Q: What does rVV10 give for CuOsCa2O6 (Fm-3m) (in the LiOsCa2O6 lattice)?
A: The net magnetic moment μ is 0.30 Bohr magnetons per atom.

Q: What does PBE+D3(BJ) give for SbVS4 (P3m1)?
A: The net magnetic moment μ is 0.17 Bohr magnetons per atom.

Task: estimate the PBE result for MnFePtCo9 (P3m1) (-2% equibiaxial strain in (0001)).
Answer: net magnetic moment μ 1.68 Bohr magnetons per atom

Q: What does r²SCAN give for HfTi2VO8 (Pm) (+0.8% strain applied along the [100] axis)?
A: The net magnetic moment μ is 0.08 Bohr magnetons per atom.

Task: estimate the PBEsol result for Ce2YScO6 (P3m1) ([0001]–[1-100] shear strain: +4.5%).
Answer: net magnetic moment μ 0.20 Bohr magnetons per atom

Task: estimate the r²SCAN result for FeCoPtNi (Pm) (ε = -2.25% along [100], all other strain components zero).
Answer: net magnetic moment μ 1.45 Bohr magnetons per atom
When unstrained Fe0.25Co0.25Ni0.25Pt0.25 (alloy, Fm-3m) is measured, the saturation moment per atom is 1.456 μB (50 K, isothermal magnetization curve).

Q: What does LDA give for CoNi (Fd-3m)?
A: The net magnetic moment μ is 1.12 Bohr magnetons per atom.
Measurements on Co0.5Ni0.5 (alloy, fcc, Fm-3m) find a saturation moment per atom of 1.173 μB (298 K).

Q: What does HSE06 give for Mn2PCl (Cm) (+2.4% equibiaxial strain in (001))?
A: The net magnetic moment μ is 0.00 Bohr magnetons per atom.

Q: What does r²SCAN give for Zn2Fe3NiO8 (R-3m)?
A: The net magnetic moment μ is 1.14 Bohr magnetons per atom.

Q: What does PBE give for rutile vanadium(IV) oxide (initialized in the P21/c phase)?
A: The net magnetic moment μ is 0.33 Bohr magnetons per atom.

Q: What does PBE give for IrAg (R-3m)?
A: The net magnetic moment μ is 0.21 Bohr magnetons per atom.

Q: What does RPBE give for CoFe (P21/m)?
A: The net magnetic moment μ is 2.26 Bohr magnetons per atom.
In the lab, CoFe (ordered CsCl type, Pm-3m) shows a saturation moment per atom of 2.5 μB (298 K, atomically ordered, approximate value).

Q: What does LDA give for NbNi3 (Pm-3m)?
A: The net magnetic moment μ is 0.00 Bohr magnetons per atom.

Q: What does PBE give for Sc2Co3Si5 (C2/c)?
A: The net magnetic moment μ is 0.03 Bohr magnetons per atom.

Q: What does PBE+rVV10L give for a sheet of FeGa2S4 (remark: not the ground state)?
A: The net magnetic moment μ is 0.54 Bohr magnetons per atom.

Task: estimate the PBE result for Ag3Co3Sn2 (R3m).
Answer: net magnetic moment μ 0.34 Bohr magnetons per atom

Task: estimate the PBEsol result for MgFeO2 (P4/mmm).
Answer: net magnetic moment μ 0.68 Bohr magnetons per atom

Q: What does PBE give for cubic barium ruthenium trioxide (+2% strain applied along the [111] axis) (remark: doubtful)?
A: The net magnetic moment μ is 0.34 Bohr magnetons per atom.
Experimentally, unstrained BaRuO3 (3C cubic perovskite, Pm-3m) has a saturation moment per atom of 0.16 μB.

Task: estimate the PBEsol result for Fe5Co3PtNi (Amm2) (-1% equibiaxial strain in (001)).
Answer: net magnetic moment μ 1.81 Bohr magnetons per atom

Task: estimate the r²SCAN result for zinc chromite (Fd-3m) (+2.4% equibiaxial strain in (001), other strain components zero) (remark: not the ground state).
Answer: net magnetic moment μ 0.86 Bohr magnetons per atom

Q: What does PBE give for CsMn2P2 (I4/mmm) (-0.75% equibiaxial strain in (110))?
A: The net magnetic moment μ is 0.73 Bohr magnetons per atom.

Q: What does LDA give for Co5Cu3 (Fmm2) (-0.5% equibiaxial strain in (010))?
A: The net magnetic moment μ is 0.94 Bohr magnetons per atom.

Q: What does PBE give for platinum manganese (P4/mmm) (+2% equibiaxial strain in (001))?
A: The net magnetic moment μ is 0.00 Bohr magnetons per atom.

Q: What does r²SCAN give for CsMnMo2O8 (P-1)?
A: The net magnetic moment μ is 0.00 Bohr magnetons per atom.